DFT results

Task: estimate the MACE-MPA-0 (machine-learned potential) result for Pb3ZrTi2O9 in Pmm2 (-0.75% uniaxial strain along [100]) (remark: doubtful: it relaxed to a cell whose proportions differ from the given one's by over 8%).
Answer: volume 14.8 Å³/atom

Task: estimate the PBE+D3(BJ) result for TaWSSe3 in P3m1 (+1.5% biaxial strain in the (0001) plane, other dimensions held).
Answer: mean distance to the nearest neighbour 2.533 Å, shortest distance from Se to its first shell of neighbours 2.553 Å and longest distance from Se to its first shell of neighbours 2.600 Å

Task: estimate the DFT-PBE result for Ga$_4$Pd$_4$ZrSr in P4mm, #99 ((001) biaxial strain, ε = -3%).
Answer: strain normal to the (001) plane 4.142 %

Q: What does PBE+D3(BJ) give for SnHfO$_4$ in P$\bar{3}$m1, #164 ((0001) biaxial strain, ε = +2%)?
A: The strain normal to the (0001) plane is -1.286 %.

Q: What does DFT-PBE give for TiZrPb$_2$O$_6$ in Imm2, #44 (+3% shear deformation between [010] and [001])?
A: The electron effective mass is 1.03 m_e.

Task: estimate the DFT-PBE result for HfSi3C4 in P3m1 (at 6 GPa).
Answer: hole mass (harmonic mean over directions) 0.380 m_e

Q: What does DFT (r2SCAN) give for AlScGa$_2$O$_6$ in P1, #1 ((100) biaxial strain, ε = +0.5%)?
A: The calculated smallest direct gap is 3.960 eV.

Q: What does DFT (LDA) give for a nanosheet of WNbS$_2$Se$_2$ (under an in-plane biaxial strain of -0.75%) (remark: doubtful)?
A: The work function is 6.02 eV.

Task: estimate the PW91 result for SnTiS$_3$Se in P3m1, #156.
Answer: density of states within about 0.2 eV of the Fermi level 0.348 states/eV per atom

Q: What does DFT (LDA) give for Ba$_8$NBi$_4$F in C2/m, #12?
A: The volume is 36.0 Å³/atom.

Task: estimate the DFT-PBEsol result for Mg$_2$Sb in I4/mmm, #139.
Answer: bulk modulus 49 GPa

Task: estimate the PBE+U result for Fe$_3$Pb$_2$O$_5$ in P2/m, #10.
Answer: lattice constant a 4.065 Å, lattice constant b 3.627 Å, lattice constant c 10.37 Å and β of the conventional cell 101.3 °

Task: estimate the PET-OMat-S (machine-learned potential) result for ScNiP in Pnma.
Answer: formation energy -1.20 eV/atom

Task: estimate the GFN1-xTB (tight binding) result for rock-salt PbSe ((111) biaxial strain, ε = -2%).
Answer: volume 25.7 Å³/atom
When unstrained PbSe (Fm-3m) is measured, the volume is 28.67 Å³/atom (298 K, diffraction).

Task: estimate the PET-OMat-S (machine-learned potential) result for AlInZr$_4$C$_2$ in P$\bar{6}$m2, #187.
Answer: formation energy -0.72 eV/atom

Task: estimate the DFT-PBEsol result for MnTaB$_2$ in Amm2, #38 ((010) in-plane biaxial strain of +1.5%, no out-of-plane cell relaxation).
Answer: calculated band gap 0.00 eV

Q: What does HSEsol give for SnEuN$_2$ in P3m1, #156?
A: The largest spin moment on one atom is 6.365 μB.

Task: estimate the LAK result for TaTiSi2 in Cmmm.
Answer: volume 15.5 Å³/atom

Q: What does hybrid DFT (HSE06) give for ordered Hf$_{0.5}$Zr$_{0.5}$Se$_2$ in I$\bar{4}$m2, #119 (remark: doubtful: the step to a band edge, which was taken from another method's bands, may not hold here)?
A: The calculated band gap is 0.48 eV.

Q: What does MACE-MPA-0 (machine-learned potential) give for CrZrNbN$_3$ in P3m1, #156?
A: The bulk modulus is 257 GPa.

Q: What does DFT-PBEsol give for MgZnSe2 in R3m (at 6 GPa)?
A: The volume is 22.2 Å³/atom.

Task: estimate the rigid-ion Morse (force field) result for 2H delafossite AlCuO$_2$ ((0001) biaxial strain, ε = +2.4%).
Answer: energy relative to the unstrained cell 12.92 meV/atom and mean in-plane stress, positive in tension 8.334 GPa

Q: What does DFT-PBE give for PbFe$_2$SrO$_6$ in P4/mmm, #123?
A: The volume is 11.6 Å³/atom.

Task: estimate the DFT-PBEsol result for SnPdZr in F$\bar{4}$3m, #216 ((111) biaxial strain, ε = +0.75%).
Answer: energy relative to the unstrained cell 1.706 meV/atom and mean in-plane stress, positive in tension 1.789 GPa

Task: estimate the DFT (LDA) result for Ru$_2$SrBaO$_6$ in P4/mmm, #123 ((001) biaxial strain, ε = -1.5%) (remark: doubtful).
Answer: magnetic moment 0.26 μB/atom

Q: What does Stillinger-Weber (force field) give for GaN (+2% [1$\bar{1}$00] uniaxial strain, lateral dimensions fixed)?
A: The energy relative to the unstrained cell is 5.014 meV/atom and the uniaxial stress, positive in tension is 7.018 GPa.

Task: estimate the DFT-PBE result for LiSb$_2$NbO$_6$ in P4mm, #99 (remark: doubtful: it includes the strain energy of another functional's geometry).
Answer: formation energy -1.61 eV/atom

Q: What does rSCAN give for TaWS2Se2 in P3m1 (-4.5% biaxial strain in the (0001) plane, other dimensions held)?
A: The density of states within about 0.2 eV of the Fermi level is 0.462 states/eV per atom.

Q: What does rVV10 give for Al$_2$KRbBr$_8$ in Cmmm, #65 (remark: without LO-TO splitting)?
A: The highest zone-center phonon is 300 cm-1.

Task: estimate the revPBE+D3(BJ) result for MgGeN$_2$ in R3m, #160 (remark: without LO-TO splitting).
Answer: highest zone-center phonon 804 cm-1

Task: estimate the PBE+D3(BJ) result for GaIn$_3$Se$_3$S in P3m1, #156 ((0001) biaxial strain, ε = -0.8%).
Answer: energy relative to the unstrained cell 1.078 meV/atom and mean in-plane stress, positive in tension -0.737 GPa

Q: What does WC give for NbN in P6$_3$mc, #186 (remark: doubtful: it includes the strain energy of another functional's geometry)?
A: The formation energy is -1.10 eV/atom.
In the lab, NbN (ε, hexagonal, P63/mmc) shows a formation enthalpy of -236.6 kJ/mol.